orthorhombic Mg<sub>2</sub>MnNi<sub>2</sub> (Immm)
functional: r2SCAN meta-GGA
calculated band gap E<sub>g</sub>: 0.0 eV

tetragonal Fr<sub>3</sub>VOF<sub>5</sub> (I4mm)
functional: HSE06 hybrid DFT
calculated band gap E<sub>g</sub>: 4.1 eV

trigonal Rb<sub>3</sub>AgNp<sub>2</sub>O<sub>9</sub> (P-3m1)
functional: HSE06 hybrid DFT
calculated band gap E<sub>g</sub>: 2.2 eV

ThOS (P4/nmm)
functional: HSE06 hybrid DFT
calculated band gap E<sub>g</sub>: 2.0 eV
expt.: band gap = 2.22 eV (single crystal, single-crystal optical absorption)